Calculated properties

With DFT (r2SCAN), we obtain for W31Cd (Fm-3m) a bulk modulus of 310 GPa. With r²SCAN+rVV10, we obtain for tetragonal LiHf3N4 (I4/mmm) a net moment of 0.0 μB/atom. Calculations on rhombohedral Mg4ZnSe5 (R3m) with DFT (r2SCAN) yield a volume of 25 Å³/atom. With DFT (r2SCAN), we obtain for the tetragonal MgNiIn4(310) surface (I4/mcm) (no spin) a surface energy of 0.7 J/m2. Calculations on the (110) surface of Ba12PtAu6 (Im-3) with DFT (r2SCAN) (remark: perhaps lowered by a distortion) yield a surface energy of 0.3 J/m2. With r²SCAN0, we obtain for orthorhombic Sc11Ga20TcO48 (F222) (remark: the magnetic order is undecided) a net moment of 0.1 μB/atom. With r²SCAN+rVV10, we obtain for defect chalcopyrite zinc gallium sulfide a net moment of 0.0 μB/atom. Calculations on orthorhombic Gd2WO6 (P212121) with a search for hops corrected in HSE06 (with a learned potential, which alone relaxed some or all structures) yield a migration barrier for interstitial Cu along the easiest path, by HSE06 of 1.55 eV. Calculations on monoclinic BiTa3O9 (P21/m) with DFT (r2SCAN) yield a shear modulus of 83 GPa and a Young's modulus of 202 GPa. Calculations on the (111) surface of Sb2OSe2 (P4/nmm) with r²SCAN+D4 (remark: perhaps lowered by a distortion) yield a surface energy of 0.3 J/m2. With DFT (r2SCAN), we obtain for orthorhombic TbPd3Au2 (Cmmm) (remark: 4f moments left out) a net moment of 0.0 μB/atom. Calculations on orthorhombic TiGeTe4 (Cmc21) with rev-vdW-DF2 yield a volume of 28 Å³/atom. Calculations on hexagonal FeInO3 with r²SCAN+rVV10 yield a volume of 12 Å³/atom. Measurements on it find a volume of 11.67 Å³/atom (296 K, diffraction). Calculations on monoclinic RbHf5Te8 (C2/m) with DFT (r2SCAN) yield a bulk modulus of 38 GPa. With DFT (r2SCAN), we obtain for the (21-31) surface of Eu3H (P63/mcm) a work function of 2.7 eV. With r²SCAN+rVV10, we obtain for the orthorhombic Sc6GaS4(130) surface (Cmcm) a work function of 3.2 eV. With r²SCAN, without spin-orbit coupling, over all directions, we obtain for rhombohedral Y18Cu6TiSi5S42 (R3) a mean electron mass of 15.58 m_e. Calculations on monoclinic Zr5Zn39 (C2/m) with DFT (r2SCAN) yield an energy of formation of -0.2 eV/atom. Calculations on triclinic Cu13Ge2 (P-1) with DFT (PBEsol) yield a computed band gap of 0.0 eV. Calculations on the trigonal Co2Al(10-10) surface (P-3m1) with DFT (r2SCAN) yield a work function of 4.4 eV. Calculations on monoclinic BaAs2P (C2/m) with r²SCAN+rVV10 yield a bulk modulus of 45 GPa. With DFT (r2SCAN), we obtain for monoclinic Ge2SiAs3 (C2/m) a shear modulus of 18 GPa and a Young's modulus of 43 GPa. Calculations on orthorhombic Ti4SnN2 (Cmcm) with DFT (r2SCAN) yield a bulk modulus of 180 GPa. Calculations on the cubic Sr4MnTi3O12(110) surface (Im-3m) with DFT (r2SCAN) yield a surface energy of 1.4 J/m2. Calculations on the (102) surface of LiCd2InS4 (I-42m) with DFT (r2SCAN) yield a surface energy of 0.5 J/m2. With DFT (r2SCAN), we obtain for shandite-type Ni3In2S2 a shear modulus of 40 GPa and a Young's modulus of 105 GPa. With RPBE, we obtain for the orthorhombic Cr2B3(131) surface (Cmcm) an adsorption energy of N by RPBE of -0.73 eV. With HSEsol, we obtain for rhombohedral Pb3SnTe4 (R3m) (no spin) a computed least direct gap of 0.29 eV and a density of 7.85 g/cm³. With r²SCAN+rVV10, we obtain for the rhombohedral CdAlAsTe(11-20) surface (R3m) an ionization energy of 5.3 eV. With DFT (r2SCAN), we obtain for monoclinic Li5NbO5 (C2/m) a net moment of 0.0 μB/atom. Calculations on Zr2TiN3 (Immm) with DFT (PBEsol) yield an energy of formation of -1.9 eV/atom. Calculations on triclinic CuSc17Ir6O36 (P1) with DFT (r2SCAN) yield an energy of formation of -2.9 eV/atom.